DFT results

an estimate of Ce³⁺'s light (PBEsol ΔSCF and a learned potential's force constants, scaled to measurement) run on triclinic GdI₄K in #2 finished: estimated energy of Ce³⁺'s 5d-4f emission = 3.23 eV